At the SevenNet-0 (machine-learned potential) level, Ta2WCo (Fm-3m) (remark: without LO-TO splitting) shows a top zone-centre optical mode of 119 cm⁻¹. According to PET-OMAD-S (machine-learned potential), Cd2 Hg1 Te4 Zn1 (Pmm2, orthorhombic) has a G_VRH of 14.80 GPa, a polycrystalline Young's modulus (Hill) of 39.75 GPa, a Poisson's ratio νH in the Hill approximation of 0.343, a longitudinal sound velocity vl (polycrystalline) of 3.118 km s⁻¹, a polycrystalline shear wave velocity of 1.525 km s⁻¹ and a Debye temperature (elastic) of 159.6 K. According to r2SCAN meta-GGA, Mo1 Si4 Ti1 (C2/m, monoclinic) has a crystallographic density Dx of 5.177 g/cm³, an average nearest-neighbour interatomic distance of 2.614 Å, a cell parameter a of 8.606 Å, a b-axis lattice constant of 3.168 Å, a lattice parameter c of 6.505 Å and a β (conventional cell) of 112.1 deg. At the LAK level, Hg1 Mg3 Te4 (P4̄3m, cubic) (remark: doubtful: it includes the strain energy of another functional's geometry) shows a ΔE_mix vs. F4̄3m HgTe and F4̄3m MgTe of 5.983 meV per atom. According to DFT (PBEsol), ZnV2O6 (C2) (+0.75% biaxial strain in the (100) plane) has a min. optical phonon freq. at Γ (imag. as negative) of 59.64 cm⁻¹, an average high-frequency dielectric constant of 4.548 and a long-wavelength index of refraction (isotropic average) of 2.132. At the HSE06 hybrid DFT level, Al1 N2 Ti1 (P4/mmm, tetragonal) shows an average DOS within approximately ±0.4 eV of the Fermi level of 0.188 states/eV per atom. At the r2SCAN meta-GGA level, As2 Bi1 In4 N1 (I4̄, tetragonal) shows a volume per atom of 26.6 Å^3/atom. According to DFT (PBEsol), LuAlB2O6 (R-3) has a calculated direct band gap of 5.770 eV. At the r2SCAN meta-GGA level, CaSc2ZrO6 (R3) (at 5 GPa) (remark: without LO-TO splitting) shows a top zone-centre optical mode of 685 cm⁻¹. According to PET-OMat-S (machine-learned potential), Al1 Cu1 Ni1 Zn1 (F4̄3m, cubic) has a K0 of 135 GPa. At the rVV10 level, Pb1 S6 Si2 Sn1 (P312, trigonal) shows an E_form of -0.60 eV/atom. At the DFT (PBEsol) level, Sc6BiAs2Se3 (C2/m) shows a volume per atom of 20.8 Å^3/atom. According to TASK, O6 Sb1 Sc1 Sr2 (I4/m, tetragonal) ((110) in-plane biaxial strain of -0.8%) has a calculated energy band gap of 5.02 eV. In the lab, Fe3Si (Fm-3m) shows an ordered moment of 2.4 μB (for Fe). At the DFT-LDA level, triiron silicide (I4/mmm, tetragonal) shows an average DOS within approximately ±0.4 eV of the Fermi level of 1.038 states/eV per atom, a spin polarisation near the Fermi level of 26.78 % and a maximum atom-resolved spin moment of 2.330 μ_B. At the DFT (PBEsol) level, Cu1 Pd2 Zn6 (P6̄2m, hexagonal) shows an E_form of -0.26 eV/atom. At the r2SCAN meta-GGA level, Sn2PbSiO8 (Cmm2) (remark: without LO-TO splitting) shows a top zone-centre optical mode of 782 cm⁻¹. At the PBEsol0 level, Ge1 Mg4 Se1 Te4 (I4/mmm, tetragonal) (external pressure of 4 GPa) shows a calculated direct band gap of 1.788 eV. At the r²SCAN+D3(BJ) level, Ba1 Br1 H3 Sr1 (C2/m, monoclinic) (remark: doubtful) shows an effective mass of electrons of 0.53 m_0. At the r2SCAN meta-GGA level, N4 Sr2 Ti1 Zr1 (P4mm, tetragonal) (constrained to the Ba₂ZrTiN₄ lattice) (remark: without LO-TO splitting) shows a top zone-centre optical mode of 762 cm⁻¹. According to PBEsol+U, Mg3 S2 Te4 Zn3 (P1, triclinic) (remark: doubtful) has a hole effective mass (harmonic mean over directions) of 0.635 m_0. According to DFT (PBEsol), Pd3Zn (Pmmm) (on the lattice of Rh3Zn) has an electrical resistivity at 300 K of 6.6 μΩ-cm. At the HSE06 hybrid DFT level, As2 Cd1 K2 Mg1 (P4̄m2, tetragonal) shows a calculated direct band gap of 1.308 eV. At the PET-OMat-S (machine-learned potential) level, As1 Au2 Ni2 P1 (P4mm, tetragonal) shows a volume per atom of 15.4 Å^3/atom. According to r²SCAN+D3(BJ), S2 Se4 Sn3 (P3m1, trigonal) (uniaxially strained by +1% along [0001]) has a calculated energy band gap of 0.94 eV. According to PET-OMat-S (machine-learned potential), Al1 As3 In3 Sb1 (Pmm2, orthorhombic) has a Debye temperature (elastic) of 243.4 K. At the HSE06 hybrid DFT level, In2 Pb2 S1 Te4 (R3m, rhombohedral) (constrained to the Pb₂Bi₂STe₄ lattice) shows a calculated energy band gap of 0.00 eV. At the DFT (PBEsol) level, H2 K1 O3 P1 S1 (Cm, monoclinic) shows an E_form of -1.60 eV/atom. At the GW (G0W0 from r²SCAN) level, Al1 B1 Cu2 Se4 (I4̄, tetragonal) (uniaxially strained by +3% along [001]) shows a calculated direct band gap of 2.197 eV. At the AM05 level, Mo3 Ni2 (C2/m, monoclinic) (constrained to the Fe₃Ni₂ lattice) shows an average DOS within approximately ±0.2 eV of the Fermi level of 0.400 states/eV per atom. At the r2SCAN meta-GGA level, Hf3TiP4 (P3m1) (at 2.5 GPa) shows a volume per atom of 17.1 Å^3/atom. At the HSE06 hybrid DFT level, Ga1 H4 Rb1 (F4̄3m, cubic) ((111) in-plane biaxial strain of +1%) shows a calculated energy band gap of 5.87 eV. At the r2SCAN meta-GGA level, LuScNb2O8 (Cm) (remark: without LO-TO splitting) shows a top zone-centre optical mode of 880 cm⁻¹.